Formula & Space group & Case & Method & Remark & Result & experiment \\
\hline
MgO$_{3}$Zn$_{2}$ & P$\bar{3}$m1, trigonal & neutral missing oxygen atom (site 3 of 4), 48 atoms per supercell & DD-r²SCANH & - & calculated largest gap near E$_{F}$ 2.464 eV; calculated occupied-unoccupied gap 2.464 eV & MgO3Zn2 (alloy, P63mc): band gap 3.99 eV (film, optical transmission) \\
FeTi$_{4}$Zn & P4/mmm, tetragonal & neutral missing titanium atom (13-fold site), 24 atoms per supercell & r²SCAN+rVV10 & - & DOS within ~0.4 eV of E$_{F}$ 0.930 states/eV per atom & - \\
VSe2 & P-6m2 & sheet, 2 layers & SCAN+rVV10 & - & highest spin magnetic moment among all atomic sites 1.137 Bohr magnetons & - \\
BPd$_{6}$ & C2/c, monoclinic & neutral hydrogen interstitial, 42 atoms per supercell & DFT (r2SCAN) & - & DOS within ~0.4 eV of E$_{F}$ 0.821 states/eV per atom & - \\
ordered AlAs$_{0.5}$Sb$_{0.5}$ & Pmc2$_{1}$, orthorhombic & (010) face, slab thickness = 21.7 Å & DFT-PBEsol & - & valence band maximum below the vacuum level 4.82 eV & - \\
ordered CsCl$_{0.75}$Br$_{0.25}$ & I4/mmm, tetragonal & neutral chlorine-on-bromine antisite defect, 32 atoms per supercell & hybrid DFT (HSE06) & - & calculated largest gap near E$_{F}$ 5.871 eV; calculated occupied-unoccupied gap 5.871 eV & - \\
Mo$_{2}$Ta$_{3}$W & Cmmm, orthorhombic & (100) face, slab thickness = 6.9 Å & HSEsol+SOC & - & calculated bandgap 0.00 eV & - \\
MoN & P3m1, trigonal & substitutional zinc on the molybdenum site, 1-in-18 replacement & DFT-PBEsol & - & DOS within ~0.4 eV of E$_{F}$ 0.497 states/eV per atom & - \\
AgNi$_{4}$Zr & F$\bar{4}$3m, cubic & substitutional copper on the silver site, 1-in-4 replacement & optB88-vdW & doubtful: it includes the strain energy of another functional's geometry & ΔE$_{sub}$ -0.13 eV & - \\
AcCsS$_{2}$ & R3m, rhombohedral & - & hybrid DFT (HSE06) & - & CBM effective mass 0.58 m₀ & - \\
Mg5Rh2Pt & Pbam & - & rev-vdW-DF2 & - & DOS within ~0.4 eV of E$_{F}$ 0.400 states/eV per atom & - \\
PtSeTe & P$\bar{3}$m1, trigonal & neutral tellurium-on-selenium antisite defect (site 1 of 2), pure-element reservoirs, 36-atom supercell & HSE06+D3(BJ) & doubtful: it includes the strain energy of another functional's geometry & energy of formation -0.19 eV & - \\
clinoenstatite-type GeMgO$_{3}$ & - & substitutional gold on the magnesium site (site 2 of 2), with 25% gold & mBJ & - & total spin magnetic moment of the cell 1 Bohr magnetons; highest spin magnetic moment among all atomic sites 0.590 Bohr magnetons & - \\
Au$_{2}$Pt$_{3}$ & P$\bar{3}$m1, trigonal & substitutional cadmium on the gold site, 1-in-14 replacement & MACE-MPA-0 (machine-learned potential) & - & ΔE$_{sub}$ -0.96 eV & - \\
Al$_{4}$AuFe$_{2}$Rh$_{5}$ & I4/mmm, tetragonal & - & DFT-PBEsol & - & heat of formation -0.59 eV/atom & - \\
CoMn$_{3}$Se$_{4}$ & P$\bar{4}$3m, cubic & - & DFT (r2SCAN) & not the ground state & DOS within ~0.4 eV of E$_{F}$ 0.832 states/eV per atom; spin polarization near the Fermi level -15.71 %; highest spin magnetic moment among all atomic sites 4.035 Bohr magnetons & - \\